Q: What does PET-OMat-S+D3(BJ) (machine-learned potential) give for RuNiSi2 (space group P21) (-2.4% biaxial strain in the (001) plane)?
A: The atomic volume is 12 Å³ per atom.

Q: What does r2SCAN give for Sr2SnTiO6 (space group Pmm2)?
A: The atomic volume is 13 Å³ per atom.

Task: estimate the RPBE result for Zn2CrGe2 (space group Imm2) (remark: doubtful).
Answer: atomic volume 19 Å³ per atom

Task: estimate the PBEsol result for Cd2SeTe (space group R3m) (+2% biaxial strain in the (0001) plane).
Answer: atomic volume 32 Å³ per atom

Task: estimate the PBE+U result for Mn3Tl2Te6O18 (space group P-1).
Answer: atomic volume 17 Å³ per atom

Q: What does PBEsol give for Sc5In2N7 (space group C2/m) (ε_biax = -0.8% in the (010) plane)?
A: The atomic volume is 11 Å³ per atom.

Q: What does PBEsol give for Ta4Ge3C (space group P-43m)?
A: The atomic volume is 21 Å³ per atom.

Q: What does r2SCAN give for TiW3 (space group C2/m) (uniaxial strain ∥ [010]: +1%)?
A: The atomic volume is 16 Å³ per atom.

Task: estimate the PET-OMAD-S (machine-learned potential) result for SnGeSi (space group Pmm2) (-1.5% uniaxial strain along [001]).
Answer: atomic volume 25 Å³ per atom

Q: What does PBEsol give for ZrNbN2 (space group P4/mmm)?
A: The atomic volume is 11 Å³ per atom.

Q: What does PBEsol give for In2GaAlSb4 (space group R3m)?
A: The atomic volume is 32 Å³ per atom.

Q: What does PBE+D3(BJ) give for TaWSSe3 (space group Pm) (uniaxial strain ∥ [100]: +3%)?
A: The atomic volume is 20 Å³ per atom.

Q: What does PBEsol give for Fe2CoNi (space group I-4m2) (uniaxial strain ∥ [110]: -1.2%)?
A: The atomic volume is 11 Å³ per atom.

Q: What does SevenNet-l3i5 (machine-learned potential) give for GeZr3O8 (space group I4/mmm)?
A: The atomic volume is 11 Å³ per atom.
In the lab, GeZr3O8 (I-42m) shows a volume of 10.91 Å³/atom (diffraction).

Task: estimate the PBEsol result for HfWN2 (space group P-6m2).
Answer: atomic volume 11 Å³ per atom

Q: What does MACE-MPA-0 (machine-learned potential) give for TaTiRu2 (space group P4/mmm) (-1.5% biaxial strain in the (100) plane)?
A: The atomic volume is 15 Å³ per atom.

Q: What does PBEsol give for Hg4Zn4S3Te5 (space group P3m1) (uniaxial strain ∥ [1-100]: +1.2%)?
A: The atomic volume is 28 Å³ per atom.

Task: estimate the MACE-MPA-0 (machine-learned potential) result for calcite-type MnCO3 (ε_biax = +1% in the (10-10) plane).
Answer: atomic volume 11 Å³ per atom
When unstrained MnCO3 (R-3c) is measured, the volume is 10.28 Å³/atom (diffraction).

Q: What does PBEsol give for Sn7Si5 (space group P3m1) (uniaxial strain ∥ [11-20]: -1.2%)?
A: The atomic volume is 28 Å³ per atom.

Q: What does MACE-MPA-0 (machine-learned potential) give for Sn3SiGe4 (space group R3) (ε_biax = -1% in the (0001) plane)?
A: The atomic volume is 25 Å³ per atom.

Q: What does PET-OMAD-S (machine-learned potential) give for HfTa2C3 (space group P2/m)?
A: The atomic volume is 11 Å³ per atom.

Q: What does r²SCAN+D3(BJ) give for trigonal Te?
A: The atomic volume is 34 Å³ per atom.
Experimentally, it has a volume of 33.99 Å³/atom (diffraction).

Task: estimate the PBEsol result for layered LiNiO2 (space group R-3m) (-0.8% biaxial strain in the (0001) plane).
Answer: atomic volume 8 Å³ per atom

Q: What does PBE+U give for CuCoCrF6 (space group P42nm)?
A: The atomic volume is 12 Å³ per atom.

Q: What does GFN1-xTB (tight binding) give for PbSi4C3Ge2 (space group R3m)?
A: The atomic volume is 16 Å³ per atom.

Q: What does PET-MAD-S 1.6 (machine-learned potential) give for TaNbRu2 (space group I4/mmm) (at 2.5 GPa) (remark: doubtful: it relaxed to a cell whose proportions differ from the given one's by over 8%)?
A: The atomic volume is 16 Å³ per atom.

Q: What does r2SCAN give for NaLiTa2O6 (space group R32)?
A: The atomic volume is 11 Å³ per atom.

Task: estimate the PBEsol+D3(BJ)-ATM result for CaMg2Bi2 (space group P-3m1).
Answer: atomic volume 28 Å³ per atom
When it is measured, the volume is 29.57 Å³/atom (173 K, diffraction).

Task: estimate the PBEsol result for Sc2AsPO8 (space group I-4m2) (-0.75% biaxial strain in the (001) plane).
Answer: atomic volume 11 Å³ per atom

Q: What does GFN1-xTB (tight binding) give for TaW3S8 (space group Pmm2) (ε_biax = -1% in the (010) plane)?
A: The atomic volume is 17 Å³ per atom.

Q: What does r²SCAN+rVV10 give for HfNb4C5 (space group R-3m) (ε_biax = -1.2% in the (0001) plane)?
A: The atomic volume is 11 Å³ per atom.

Task: estimate the MACE-MPA-0 (machine-learned potential) result for hexagonal La2O3 (space group P-3m1) (-1.5% biaxial strain in the (11-20) plane).
Answer: atomic volume 16 Å³ per atom
Experiment gives unstrained La2O3 (Ia-3) a volume of 18.62 Å³/atom (diffraction).